## Sc2MnAlO6 (space group P4/mmm)
DFT-LDA results
spin polarisation near the Fermi level: -73.52 %

## PZT 50/50 (Pb2ZrTiO6) (space group Pmm2), initial structure: Pm
DFT (PBEsol) results
energy relative to the Pmm2 structure: -0.02 meV/atom

## LuTaO4 (space group P21/c)
DFT (PBE) results
density: 9.216 g/cm³
mean distance to the nearest neighbour: 2.000 Å
lattice constant a: 7.600 Å
lattice constant b: 5.304 Å
lattice constant c: 7.596 Å
β of the conventional cell: 98.75 °
measured: LuTaO4 (phase not stated): density = 9.75 g/cm³

## BST50 (BaSrTi2O6) (space group I4mm)
DFT-LDA results
remark: doubtful
volume: 12 Å³/atom

## CuSbF2Cl2 (space group Pmn21)
PBEsol+D3(BJ) results
remark: doubtful
hole mass (harmonic mean over directions): 3.326 m_e

## Sc3Ga2AlN6 (space group Cm)
DFT (PBE) results
theoretical band gap: 2.8 eV

## Rb2CuInF6 (space group Fm-3m)
HSE06 hybrid DFT results
theoretical band gap: 1.6 eV

## CuAu-ordered GaAlN2 (space group P-4m2), under uniaxial strain of +1.5% in the [001] direction
DFT-LDA results
energy relative to the unstrained cell: 1.268 meV/atom

## gold(I) sulfide (Au2S) (space group Cmcm)
DFT (PBE) results
density: 9.056 g/cm³
mean distance to the nearest neighbour: 2.371 Å
lattice constant a: 4.593 Å
lattice constant b: 9.328 Å
lattice constant c: 7.293 Å
mean distance from the Au site to its first shell of neighbours: 2.510 Å
measured: Au2S (cubic, Pn-3m): density = 11 g/cm³ (298 K)

## β-silicon nitride, +1% biaxial strain parallel to (10-10)
PBE0@PBE results
theoretical smallest direct gap: 6.564 eV
measured: unstrained Si3N4 (γ, spinel, Fd-3m): band gap = 5.05 eV

## GeSi2O6 (space group C222), +0.8% biaxial strain parallel to (001)
r2SCAN meta-GGA results
volume: 15 Å³/atom

## YbSi (space group Cmcm), under uniaxial strain of +0.8% in the [100] direction
r2SCAN+D3(BJ) results
density of states within about 0.2 eV of the Fermi level: 0.315 states/eV per atom
mean Fermi velocity: 3.743 10⁵ m/s
energy relative to the unstrained cell: 0.399 meV/atom
uniaxial stress, positive in tension: 0.735 GPa

## CoNiAl3 (space group R3m), -1% biaxial strain in the (0001) plane
DFT (PBEsol) results
volume: 13 Å³/atom

## KScTi2O6 (space group Fm-3m)
DFT-LDA results
remark: without LO-TO splitting
highest zone-center phonon: 923 cm-1

## silver gallium oxide (AgGaO2) (space group R3m)
DFT-LDA results
volume: 13 Å³/atom
measured: AgGaO2 (Pna21): volume = 13.59 Å³/atom (293 K, diffraction)

## Sb (space group Pm-3m), at 1.5 GPa
DFT (PBEsol) results
density of states within about 0.2 eV of the Fermi level: 0.467 states/eV per atom
mean Fermi velocity: 16.33 10⁵ m/s